Calculations on monoclinic ScInN2 [Cm, No. 8] with DFT (PBEsol) (remark: without LO-TO splitting) yield an ω_max(Γ) of 601 cm^-1.
Experimentally, Ba2ZrTiO6 (alloy, Pm-3m) at ambient pressure has a band gap of 3.3 eV (diffuse reflectance). Calculations on Ba2ZrTiO6 [P4/mmm] (at 16 GPa) with r2SCAN meta-GGA yield a theoretical VBM–CBM gap of 2.5 eV.
Experiment gives Fe0.5Pd0.5 (alloy, Fm-3m) a saturation moment per atom of 1.586 μB. Calculations on L10 iron palladium [P4/mmm, No. 123] with DFT (PBE) yield a magnetization M of 1.7 Bohr magnetons per atom.
Calculations on rhombohedral Ta2Si3C5 [R3m, No. 160] with SCAN yield a theoretical VBM–CBM gap of 0.0 eV.
As measured, C (Fd-3m) at ambient pressure has a volume of 5.67 Å³/atom (323 K, diffraction). With PET-OMat-S (machine-learned potential), we obtain for rhombohedral carbon [R-3, No. 148] (at 2.5 GPa) an atomic volume of 6 Å³/atom.
With PBE0@PBE, we obtain for orthorhombic SnSiO4 [Cmmm, No. 65] (+1.6% uniaxial strain along [100]) a theoretical lowest direct bandgap of 4.608 eV.
With DFT (PBEsol), we obtain for monoclinic Ni3PtGe2Si2 [Pm, No. 6] (+3% uniaxial strain along [001], other dimensions held) a theoretical VBM–CBM gap of 0.0 eV.
With DFT (PBEsol), we obtain for orthorhombic NiPdCoSi6 [Imm2, No. 44] (-1.6% uniaxial strain along [010]) a DOS near E_F (about ±0.2 eV) of 0.166 states/eV per atom, an E_strain of 1.137 meV/atom and a uniaxial stress σ (positive in tension) of -1.471 GPa.
With DFT (PBE), we obtain for B2 RuHf [Pm-3m, No. 221] a single-crystal elastic constant C44 of 78.18 GPa, a Poisson's ratio (Hill) of 0.294, an aggregate compressional wave velocity V_P of 4.941 km s⁻¹, a transverse acoustic velocity v_T in polycrystalline form of 2.668 km s⁻¹ and a Debye temperature (elastic) of 343.6 K.
Calculations on trigonal AlInP2 [P3m1, No. 156] with DFT (PBEsol) yield a lowest zone-centre optic mode frequency (negative when imaginary) of 72.74 cm^-1 and a direction-averaged optical dielectric constant of 9.404.
Calculations on TiCoNi2Al4 [Pm] (on the lattice of TiCoNi2Si4) with revPBE yield a DOS near E_F (about ±0.2 eV) of 0.564 states/eV per atom.
Calculations on orthorhombic AlGaNP [Pmm2, No. 25] (-1% biaxial strain in the (010) plane) with DFT (PBE) yield a cell length a of 3.477 Å, a unit-cell parameter b of 3.593 Å, a lattice constant c of 4.901 Å, a crystal density of 3.844 g/cc, a ⟨d_NN⟩ of 2.072 Å and a shortest N–neighbor distance in the first coordination shell of 1.960 Å.